DFT results

At the LDA level, a (001) film of HfGe2 (about 9 Å thick, with Zr for the outermost Hf) shows a workfunction of 4.39 eV.
At the r²SCAN+D3(BJ) level, Ga substituting for Hf in GeHfO<sub>4</sub> (F-43m, no. 216) (site fraction 1/4) shows a net magnetic moment of the simulation cell (spin only) of 1 μB and a largest local spin magnetic moment μ<sub>spin</sub> of 0.191 μB.
At the PBE level, B1 strontium monosulfide shows a calculated E<sub>g</sub> of 2.50 eV. In experiments on it, the band gap is 4.3 eV (face-centred cubic).
According to PBEsol, Na2Cd3S4 (P-43m) has a lattice parameter a of 6.058 Å.
According to PBE, the (111) δ-titanium(II) hydride surface (12.8 Å thick film) has a specific surface energy of 1.29 J m-2.
At the PBEsol level, AlTa<sub>3</sub>C<sub>2</sub> (P6<sub>3</sub>/mmc, no. 194) shows a DOS within ~0.4 eV of E<sub>F</sub> of 0.196 states/eV per atom.
According to PBEsol, Hf2Zr2TiN5 (Immm) has a heat of formation of -1.90 eV/atom.
At the optB88-vdW level, Al<sub>3</sub>InSb<sub>2</sub>Bi<sub>2</sub> (Fmm2, no. 42) (remark: doubtful: the cell and its end members may not have kept one structure) shows a ΔE<sub>mix</sub> vs. P4mm In<sub>2</sub>SbBi and P4mm Al<sub>2</sub>SbBi of 24.97 meV per atom.
According to PBEsol, Ga<sub>3</sub>InP<sub>2</sub>Sb<sub>2</sub> (Cm, no. 8) has a mean nearest-neighbour (NN) distance of phosphorus for a coordination number of 4 of 2.455 Å.
According to RPBE, Ni substituting for Pd (13-fold site) in Pd<sub>2</sub>CoIrAs<sub>2</sub> (Pmn2<sub>1</sub>, no. 31) (25% Ni doping) has a DOS within ~0.4 eV of E<sub>F</sub> of 0.488 states/eV per atom.
At the rev-vdW-DF2 level, the neutral H interstitial in Sn<sub>6</sub>Ge<sub>5</sub>Si (P1, no. 1) (24-atom supercell, elemental reference states) (remark: doubtful: it includes the strain energy of another functional's geometry) shows an E<sub>form</sub> of 1.19 eV.
At the PBEsol level, In<sub>4</sub>Sb<sub>3</sub>As (P-43m, no. 215) shows a lattice parameter a of 6.410 Å.
At the PBEsol level, TiMoN2 (P-6m2) shows a min. optical phonon freq. at Γ (imag. as negative) of 246.8 cm⁻¹.
According to r²SCAN, vanadium substituting for W in MoWB<sub>4</sub> (P-6m2, no. 187) (25% V doping) has a DOS within ~0.4 eV of E<sub>F</sub> of 0.297 states/eV per atom.
At the r²SCAN+D4 level, the (11-20) Al<sub>2</sub>GaAs<sub>3</sub> surface (P3m1, no. 156) (6.0 Å thick film) shows an EA of 4.99 eV.
At the PBE level, the (110) TaTiSi<sub>4</sub> surface (F222, no. 22) (6.3 Å thick film) shows an average nearest-neighbour interatomic distance of 2.454 Å, a z<sub>max</sub> − z<sub>min</sub> of the slab's atomic positions of 5.637 Å and a minimum atomic pair distance r<sub>min</sub> of 2.384 Å.
At the LDA level, the (001) anatase-type zirconium(IV) oxide surface (10.8 Å thick film) shows an ionization potential (IP) of 6.28 eV.
According to r²SCAN, BiSb3Te6 (Pm) (remark: doubtful: the gap is so narrow that the bands may be inverted) has an electron band mass of 0.10 m_0.
According to PBE, Zr<sub>2</sub>HfN<sub>3</sub> (I4/mmm, no. 139) has a DOS within ~0.2 eV of E<sub>F</sub> of 0.317 states/eV per atom.
At the HSE06@PBE level, the (100) monoclinic aluminum orthoniobate surface (17.4 Å thick film) shows a calculated E<sub>g</sub> of 5.21 eV.
According to r²SCAN, the (100) orthorhombic ruthenium diboride surface (8.6 Å thick film) has an average nearest-neighbour interatomic distance of 1.885 Å, a z<sub>max</sub> − z<sub>min</sub> of the slab's atomic positions of 7.000 Å and a minimum atomic pair distance r<sub>min</sub> of 1.708 Å.
According to r²SCAN, the (110) zincblende aluminum monophosphide surface (7.7 Å thick film) (remark: doubtful: it includes the strain energy of another functional's geometry) has a specific surface energy of 1.03 J m-2.
According to revPBE, rocksalt stannous sulfide has a volume per atom of 25.9 Å^3/atom. Measurements on it find a volume of 24.39 Å³/atom (diffraction).
At the rSCAN level, the (001) surface of Li<sub>4</sub>NH (lithium nitride hydride) (I4<sub>1</sub>/a, no. 88) (12.3 Å thick film) shows an EA of 1.37 eV.
At the PET-OMAD-S (machine-learned potential) level, Sn<sub>2</sub>CuAu (P-3m1, no. 164) shows an elastic modulus C<sub>44</sub> of 36.44 GPa.
According to PET-OMat-S (machine-learned potential), Y<sub>2</sub>CaTe<sub>2</sub>Se<sub>2</sub> (P2/m, no. 10) has a G<sub>VRH</sub> of 23.12 GPa, a Young's modulus (Voigt–Reuss–Hill average) of 57.15 GPa, a highest zone-center phonon frequency of the computed cell of 209.7 cm⁻¹, a ΔE<sub>mix</sub> vs. P2/m CaY<sub>2</sub>Te<sub>4</sub> and P2/m CaY<sub>2</sub>Se<sub>4</sub> of 5.215 meV per atom, an isotropic Poisson ratio (VRH) of 0.236 and a longitudinal wave velocity of the polycrystalline aggregate of 3.785 km/s.
At the PBE+D3(BJ) level, a sheet of Sn3ZnO4 (Amm2) (1 layer) shows an orientationally averaged effective hole mass (harmonic average) of 4.292 m_0.
At the PBE level, the (001) NiLaBN surface (P4/nmm, no. 129) (22.4 Å thick film) shows a DOS within ~0.2 eV of E<sub>F</sub> of 0.517 states/eV per atom.
According to vdW-DF2, the (100) ZnMg<sub>5</sub>O<sub>6</sub> surface (C2/m, no. 12) (19.0 Å thick film) (remark: doubtful: it includes the strain energy of another functional's geometry) has a specific surface energy of 0.90 J m-2.
At the PBEsol+D3(BJ) level, Zn<sub>4</sub>S<sub>3</sub>Se (P3m1, no. 156) shows a calculated largest gap near E<sub>F</sub> of 2.045 eV and a calculated HOMO-LUMO gap of 2.045 eV.
At the HSE06 level, a sheet of W<sub>2</sub>S<sub>3</sub>Se (P2/m, no. 10) (1 monolayer) shows a calculated E<sub>g</sub> of 2.38 eV.
At the PBEsol level, the (110) B2 nickel monoaluminide surface (8.2 Å thick film) (remark: doubtful: it includes the strain energy of another functional's geometry) shows a specific surface energy of 1.84 J m-2.